DFT results

formula  space group  case  method  remark  result  measured
Na2H8AsPO10  No. 6  -  LAK  -  effective mass of electrons 0.57 m₀  -
NiSnO3  R-3  -  TASK  -  maximum atom-resolved spin moment 1.738 μ_B  -
lanthanum scandium titanium oxide La2ScTiO6  No. 123  at 8 GPa  PBE  doubtful  magnetization M 0.03 μB per atom  -
Sn  P63/mmc  -  LDA  -  lowest ω_opt(Γ) (< 0 if imaginary) 27.44 cm^-1  -
niobium chromium nitride NbCrN2  No. 25  -1.2% uniaxial strain along [001]  PBEsol  -  a 2.739 Å; unit-cell edge length b 2.816 Å; lattice parameter c 4.780 Å; crystallographic density D_x 7.787 g/cm3; average nearest-neighbor distance 2.092 Å; distance from nitrogen to the closest atom in its first coordination shell 2.065 Å  -
NaAsTe2  No. 127  -  PET-MAD-S 1.6 (machine-learned potential)  -  elastic tensor component C11 20.13 GPa; elastic tensor component C12 15.15 GPa; elastic tensor component C13 9.69 GPa; elastic tensor component C33 56.48 GPa; elastic tensor component C44 -9.85 GPa  -
4H-germanium  -  +1.5% biaxial strain in the (0001) plane  SCAN  -  calculated E_gap 0.00 eV  -
yttrium lutetium nickel antimonide YLu3Ni4Sb4  No. 215  at 12 GPa  PBEsol  -  a 6.014 Å; crystallographic density D_x 10.20 g/cm3; average nearest-neighbor distance 2.599 Å  -
lead tin titanium oxide Pb2SnTiO6  No. 225  -2.25% biaxial strain in the (001) plane, other dimensions held  r2SCAN0  -  calculated direct band gap 5.320 eV  -
GeSnS3Se  No. 156  on the lattice of ZrSnS3Se  rVV10  -  bulk modulus B 25 GPa  -
thallium manganese niobium oxide Tl2MnNb6O18  No. 164  -  PBE+U  -  calculated k-mesh bandgap (can be wider than the actual bandgap, values under 0.1 eV given as 0) 2.22 eV  -
hexagonal diamond elemental silicon  No. 194  -2.25% biaxial strain in the (0001) plane, other dimensions held  PBEsol  -  calculated E_gap 0.24 eV  unstrained Si (4-layer polytype, P63/mmc): band gap 1.2 eV (optical transmission)